Calculated properties

rev-vdW-DF2 gives Cd5HgS3Se3 (P3m1) a cell volume per atom of 27.9 Å³ per atom.
r2SCAN predicts that hexagonal manganese rhodium germanide (Mn₂Rh₃Ge) (P6₃/mmc, no. 194) (remark: not the ground state) has a cell volume per atom of 15.1 Å³ per atom.
r2SCAN gives NaScAs2O7 (C2) (+2% biaxial strain in the (001) plane) a cell volume per atom of 13.4 Å³ per atom.
GAM gives tetragonal GeBi₂Te₄ (I4̄m2, no. 119) a cell volume per atom of 37.3 Å³ per atom. In the lab, GeBi2Te4 (R-3m) shows a volume of 29.61 Å³/atom (diffraction).
PBEsol predicts that orthorhombic LaTiNO₂ (I2₁2₁2₁, no. 24) has a cell volume per atom of 12.1 Å³ per atom.
PBEsol predicts that tetragonal Sn₃SeTe₂ (I4/mmm, no. 139) (3 GPa) has a cell volume per atom of 28.0 Å³ per atom.
MACE-MPA-0 (machine-learned potential) predicts that orthorhombic Ti-Co-Cu compound Ti₆Co₅Cu (Immm, no. 71) has a cell volume per atom of 13.4 Å³ per atom.
LDA predicts that tetragonal Ni-Fe-Co compound Ni₂FeCo (I4̄m2, no. 119) has a cell volume per atom of 10.2 Å³ per atom.
MACE-MPA-0+D3(BJ) (machine-learned potential) gives triclinic CdGePSb (P1, no. 1) (ordered, space group P1, 58% unlike pairs) a cell volume per atom of 26.3 Å³ per atom.
HSE12s predicts that spinel trinickel tetraselenide (biaxially strained by +1.5% in the (001) plane) has a cell volume per atom of 17.3 Å³ per atom. Experiment gives unstrained Ni3Se4 (C2/m) a volume of 16.79 Å³/atom (diffraction).
rev-vdW-DF2 predicts that TaW2S4Se2 (P3m1) has a cell volume per atom of 19.8 Å³ per atom.
TPSS gives Cs3KAg2As2 (Pm) a cell volume per atom of 36.0 Å³ per atom.
PET-OMAD-S (machine-learned potential) gives HfV2C2 (C2/m) (Immm order) a cell volume per atom of 11.9 Å³ per atom.
r2SCAN+D3(BJ) gives orthorhombic InSbTe₃ (Cmm2, no. 35) a cell volume per atom of 32.5 Å³ per atom.
PBEsol gives tetragonal europium gold gallium germanide (Eu₂Au₄GaGe₃) (P4̄m2, no. 115) a cell volume per atom of 20.2 Å³ per atom.
HSE06 predicts that In3N2P (Cmc21) has a cell volume per atom of 18.3 Å³ per atom.
PET-MAD-S 1.6+D3(BJ) (machine-learned potential) predicts that triclinic C₂₀Cl₁₄N₄ (P1̄, no. 2) (3 GPa) has a cell volume per atom of 14.7 Å³ per atom.
rev-vdW-DF2 predicts that AuCl3 (P21/c) has a cell volume per atom of 25.9 Å³ per atom. When it is measured, the volume is 26.81 Å³/atom (diffraction).
HSE06 predicts that Ti5Al2C3 (R-3m) (+2% uniaxial strain along [11-20]) has a cell volume per atom of 13.2 Å³ per atom.
PBEsol predicts that tetragonal Mn-Pd-Pt compound Mn₄Pd₄Pt₅ (I4/m, no. 87) has a cell volume per atom of 14.4 Å³ per atom.
MACE-MPA-0+D3(BJ) (machine-learned potential) predicts that monoclinic W₃MoSe₄Te₄ (Cm, no. 8) (+2% uniaxial strain parallel to [100]) has a cell volume per atom of 23.1 Å³ per atom.
r2SCAN gives CaMgPd2Si2 (P-3m1) a cell volume per atom of 18.2 Å³ per atom.
SevenNet-0 (machine-learned potential) gives rhombohedral Co-Ag-Ni compound CoAgNi₅ (R3m, no. 160) a cell volume per atom of 11.8 Å³ per atom.
r2SCAN gives rhombohedral Zr₄C₂SO (R3̄m, no. 166) a cell volume per atom of 14.1 Å³ per atom.
MACE-MPA-0 (machine-learned potential) gives tetragonal lutetium tantalate (LuTaO₄) (I4₁/a, no. 88) (20 GPa) a cell volume per atom of 10.7 Å³ per atom. Experimentally, LuTaO4 (P2/c) at ambient pressure has a volume of 11.92 Å³/atom (diffraction).
PBEsol predicts that tetragonal magnesium copper zinc selenide (MgCuZn₂Se₄) (I4̄2m, no. 121) has a cell volume per atom of 22.7 Å³ per atom.
r2SCAN predicts that cubic Ti-W-Mn compound TiWMn₄ (F4̄3m, no. 216) has a cell volume per atom of 12.2 Å³ per atom.
r2SCAN gives orthorhombic La-Os-Al compound LaOsAl₄ (Pmma, no. 51) a cell volume per atom of 19.4 Å³ per atom.
r2SCAN predicts that MgZnGa2Al2O8 (Imm2) (-1.5% biaxial strain in the (001) plane) has a cell volume per atom of 9.8 Å³ per atom.
PBEsol predicts that Ca2SnO4 (I4/mmm) has a cell volume per atom of 13.7 Å³ per atom. When Ca2SnO4 (Pbam) is measured, the volume is 13.02 Å³/atom (diffraction).
PBEsol gives Sr2MnWO6 (P21/c) (remark: not the ground state) a cell volume per atom of 12.6 Å³ per atom. Experimentally, it has a volume of 12.92 Å³/atom (diffraction).
PBEsol gives orthorhombic W-Ir-Co compound WIrCo₂ (Cmcm, no. 63) (biaxially strained by -0.8% in the (010) plane) a cell volume per atom of 12.2 Å³ per atom.